DFT results

formula	space group	case	experiment	method	remark	result
rhombohedral V₄CaO₈	R3̄m, No. 166	-	-	revPBE	-	calculated band gap 0.00 eV
GdTaO4	P2/c	-	-	HSE03	-	calculated band gap 5.36 eV
rhombohedral GeSiCSn	R3m, No. 160	under uniaxial strain of +2% in the [0001] direction	-	MACE-MPA-0 (machine-learned potential)	-	volume 19.1 Å³ per atom
Li3Te4VO12	P1	-	-	DFT (PBEsol)	-	calculated smallest direct gap 1.964 eV
rhombohedral stannous telluride	R3̄m, No. 166	fixed GeTe cell	-	LAK	doubtful	density of states within about 0.2 eV of the Fermi level 0.177 states/eV per atom
orthorhombic Hf₃Si₃As₈	Imm2, No. 44	-	-	PET-MAD-S 1.6 (machine-learned potential)	-	formation energy -0.26 eV per atom
tetragonal Hg₇S₅Se₂	I4̄m2, No. 119	-	-	Stillinger-Weber (force field)	-	volume 25.9 Å³ per atom
tetragonal PtRuBe₂	P4/mmm, No. 123	under 4 GPa pressure	-	CHGNet 0.3.0 (machine-learned potential)	-	lowest optical phonon at the zone centre (negative if imaginary) 63.64 cm⁻¹
tetragonal Al₂Co₄NbTi	P4̄m2, No. 115	-	-	PET-OMat-S (machine-learned potential)	-	shear modulus (Hill average) 33.59 GPa; Young's modulus (Hill average) 94.73 GPa; elastic constant C11 207.4 GPa; elastic constant C12 203.0 GPa; elastic constant C13 128.2 GPa; elastic constant C33 249.1 GPa
cubic elemental manganese	P4₁32, No. 213	-	-	rSCAN	-	density of states within about 0.4 eV of the Fermi level 1.422 states/eV per atom
thortveitite (scandium pyrosilicate)	C2/m, No. 12	under biaxial strain of -3% in the (001) plane	unstrained Sc2Si2O7 (C2/m): volume 11.47 Å³/atom (diffraction)	SevenNet-l3i5 (machine-learned potential)	-	volume 11.5 Å³ per atom
trigonal Zn₃S₂Se	P3m1, No. 156	-	-	DFT (PBEsol)	-	lattice constant a 3.854 Å; lattice constant c 18.93 Å; density 4.625 g/cm³; mean distance to the nearest neighbour 2.339 Å
orthorhombic lead(II) titanate	Amm2, No. 38	under biaxial strain of -2% in the (100) plane	unstrained PbTiO3 (P4mm): volume 12.63 Å³/atom (diffraction)	MACE-MPA-0 (machine-learned potential)	-	volume 12.8 Å³ per atom
tetragonal Ni₂Pt	I4/mmm, No. 139	-	-	DFT (PBEsol)	-	formation energy -0.03 eV per atom
trigonal AlGaP₂	P3m1, No. 156	-	-	DFT-LDA	without LO-TO splitting	highest zone-center phonon 443 cm⁻¹
tetragonal titanium(IV) oxide	P4₁2₁2, No. 92	under 4.5 GPa pressure	-	MACE-MPA-0 (machine-learned potential)	-	enthalpy relative to the Fd-3m structure -185.8 meV/atom